Calculated properties

With PBE, we obtain for AlNb<sub>5</sub>Ru<sub>7</sub>Ti [Amm2] a volume of 15.5 Å³/atom. With PBE, we obtain for ordered W<sub>0.5</sub>Mo<sub>0.5</sub>O<sub>2</sub> [P-42<sub>1</sub>m] a volume of 11.3 Å³/atom. Calculations on wurtzite GaN [P63mc] with PBE yield a volume of 11.8 Å³/atom. Measurements on it find a volume of 11.52 Å³/atom (diffraction). With r2SCAN+rVV10, we obtain for AsBGaP [R3m] a volume of 16.8 Å³/atom.